{"formula": "Cs2PtI6", "sg": "Fm-3m, cubic", "xc": "DFT-HSE06", "computed band gap [eV]": 1.15, "lab value": "optical gap 1.3 eV (powder, UV-vis-NIR with integrating sphere)"}
{"formula": "CaMgPtO4", "sg": "Pnma, orthorhombic", "xc": "DFT-r2SCAN", "density [g/cm³]": 6.85, "cohesive energy [eV/atom]": 5.03}
{"formula": "rutile OsO2(101)", "xc": "DFT-r2SCAN", "work function [eV]": 5.01}
{"formula": "ordered Ga0.25Al0.75N", "sg": "P-43m, cubic", "case": "temperature: 300, grain: 20", "xc": "Boltzmann equation in PET-MAD, on a structure that the potential relaxed and DFT didn't", "mean lattice thermal conductivity in grains of 20 nm at 300 K by the Boltzmann equation in a learned potential [W/(m K)]": 17.75}
{"formula": "Au4SiSe4", "sg": "I-42m, tetragonal", "case": "temperature: 900, bands: hse06, carriers: holes, doping: 19", "xc": "r2SCAN's bands fitted to HSE06's (with spin-orbit coupling)", "band gap of the bands used, in HSE06 with spin-orbit coupling [eV]": 0.75}
{"formula": "BaGa4(101)", "sg": "I4/mmm, tetragonal", "xc": "r2SCAN+rVV10", "surface energy [J/m2]": 0.99}
{"formula": "rock-salt InP", "sg": "Fm-3m", "xc": "DFT-r2SCAN", "phonon-limited resistivity at 300 K along the best direction in r2SCAN, with any correction for spin-orbit coupling [μΩ cm]": 40.39, "product of density and phonon-limited resistivity at 300 K [μΩ cm g/cm³]": 235.7}
{"formula": "Lu6BeI12", "sg": "R-3, rhombohedral", "xc": "DFT-r2SCAN", "net moment [μB/atom]": 0.00}
{"formula": "SnGe2Si", "sg": "I-42d", "xc": "DFT-r2SCAN", "computed least direct gap [eV]": 0.78}
{"formula": "Na3YSi6O15", "sg": "C2/m", "xc": "DFT-r2SCAN", "free path beyond which half of the heat is carried at 300 K by the Boltzmann equation in r2SCAN [nm]": 22.6, "share of the heat-carrying phonons' scattering that is by four-phonon collisions at 300 K by the Boltzmann equation in r2SCAN [%]": 15.0}
{"formula": "Y2O2(O2)", "sg": "C2/m, monoclinic", "xc": "r2SCAN+rVV10", "net moment [μB/atom]": 0.00}
{"formula": "YRu2", "sg": "Fd-3m, cubic", "xc": "DFT-r2SCAN", "energy of formation [eV/atom]": -0.29}
{"formula": "LiIn4AlS8", "sg": "F-43m, cubic", "xc": "DFT-HSE06", "computed band gap [eV]": 2.12}
{"formula": "W2MoTc", "sg": "Fm-3m, cubic", "xc": "DFT-PBEsol", "bulk modulus [GPa]": 315}
{"formula": "Pb4Bi3(411)", "sg": "I-43d, cubic", "xc": "r2SCAN+rVV10", "surface energy [J/m2]": 0.48}
{"formula": "TaNbGeSi3", "sg": "P4mm, tetragonal", "case": "spin-orbit: if heavy", "xc": "the Boltzmann equation for a metal (r2SCAN, scaled by Ziman's formula, with PBEsol's spin-orbit correction)", "phonon-limited resistivity at 77 K by Ziman's formula [μΩ cm]": 1.16}
{"formula": "Sc2BiSe", "sg": "R-3m, rhombohedral", "xc": "DFT-r2SCAN", "bulk modulus [GPa]": 73}
{"formula": "Ca2BN2", "sg": "R-3m, rhombohedral", "case": "spin-orbit: if heavy", "xc": "DFT-r2SCAN", "resistivity at 300 K of a square wire 8 nm wide in r2SCAN, with any correction for spin-orbit coupling [μΩ cm]": 43.6, "product of density and phonon-limited resistivity at 300 K [μΩ cm g/cm³]": 57.6}
{"formula": "PbSnGe2Te4", "sg": "R3m", "case": "(01-15) surface", "xc": "DFT-r2SCAN", "surface energy [J/m2]": 0.26}
{"formula": "ordered MoTe1.5Se0.5", "sg": "P63/mmc, hexagonal", "xc": "r2SCAN+rVV10", "energy of formation [eV/atom]": -0.41}
{"formula": "BiCdO3", "sg": "R3", "xc": "r2SCANh", "computed least direct gap [eV]": 2.41, "density [g/cm³]": 8.60, "energy above competing phases [meV/atom]": 28}
{"formula": "Ag2MgGeTe4", "sg": "Pc", "xc": "AMSET without the carriers' screening of phonons (r2SCAN's bands fitted to HSE06's, with spin-orbit coupling)", "mobility of holes at 900 K by AMSET [cm²/(V s)]": 18, "peak power factor with holes at 900 K by AMSET [μW/(cm K²)]": 14.4, "Seebeck coefficient with 10¹⁹ holes per cm³ at 900 K by AMSET [μV/K]": 436, "peak figure of merit with holes at 900 K for an assumed lattice": 0.91, "mobility of holes at 900 K by AMSET along the second-best axis [cm²/(V s)]": 19, "rate at which polar phonons scatter holes in the pure crystal at 900 K [per ps]": 104.5}
{"formula": "HfSnO3", "sg": "R3m, rhombohedral", "xc": "DFT-HSE06", "volume [Å³/atom]": 14.4}
{"formula": "AlMoO4", "sg": "C2/m", "case": "temperature: 300", "xc": "DFT-r2SCAN", "lattice thermal conductivity along c at 300 K by the Boltzmann equation in r2SCAN [W/(m K)]": 21.68}
{"formula": "ordered Sn0.5Ge0.25Si0.25", "sg": "I-42d, tetragonal", "xc": "DFT-r2SCAN", "density [g/cm³]": 5.02, "energy above competing phases [meV/atom]": 91, "cohesive energy [eV/atom]": 3.68}
{"formula": "IrAlSi", "sg": "Aea2, orthorhombic", "xc": "an optimally tuned hybrid with spin-orbit coupling", "computed band gap [eV]": 0.88}
{"formula": "ScSbO4", "sg": "I41md, tetragonal", "case": "temperature: 300", "xc": "Boltzmann equation in r2SCAN", "mean lattice thermal conductivity in r2SCAN at 300 K [W/(m K)]": 19.6, "lattice thermal conductivity in its worst direction at 300 K by the Boltzmann equation in r2SCAN [W/(m K)]": 18.40, "ratio of the best direction's lattice thermal conductivity to the worst's at 300 K by the Boltzmann equation in r2SCAN": 1.20, "mean width of the phonons, as a share of their frequency, at 300 K by the Boltzmann equation in r2SCAN [%]": 1.09, "share of the lattice thermal conductivity that is tunnelling between modes at 300 K by the Boltzmann equation in r2SCAN [%]": 2.04}
{"formula": "L12 MnNi3", "sg": "Pm-3m", "xc": "DFT-r2SCAN", "density [g/cm³]": 8.59, "energy above competing phases [meV/atom]": -33, "cohesive energy [eV/atom]": 4.50, "states at Fermi level [per eV per atom]": 0.44}
{"formula": "ZnGa2GeN4", "sg": "Pmn21, orthorhombic", "case": "temperature: 300", "xc": "Boltzmann equation in PET-MAD, on a structure that the potential relaxed and DFT didn't", "share of the lattice thermal conductivity that is tunnelling between modes at 300 K by the Boltzmann equation in a learned potential [%]": 0.26, "share of the heat-carrying phonons' scattering that is by four-phonon collisions at 300 K by the Boltzmann equation in a learned potential [%]": 4.2, "free path beyond which half of the heat is carried at 300 K by the Boltzmann equation in a learned potential [nm]": 524.1, "lattice thermal conductivity along a at 300 K by the Boltzmann equation in a learned potential [W/(m K)]": 92.59, "lattice thermal conductivity along b at 300 K by the Boltzmann equation in a learned potential [W/(m K)]": 95.21, "lattice thermal conductivity along c at 300 K by the Boltzmann equation in a learned potential [W/(m K)]": 92.37}
{"formula": "CaLa2C6", "sg": "P21/c, monoclinic", "case": "temperature: 900, bands: hse06, carriers: electrons, doping: 19", "xc": "phonons at Γ and the response to a field (r2SCAN)", "static permittivity, as AMSET was given it": 30.9, "polar phonon's effective energy [meV]": 34}
{"formula": "ScAlCO", "sg": "R-3m, rhombohedral", "xc": "r2SCAN+rVV10", "shear modulus [GPa]": 131, "Young's modulus [GPa]": 318}
{"formula": "MgAgP", "sg": "F-43m, cubic", "xc": "DFT-r2SCAN", "density [g/cm³]": 4.84, "cohesive energy [eV/atom]": 2.86, "states at Fermi level [per eV per atom]": 0.006}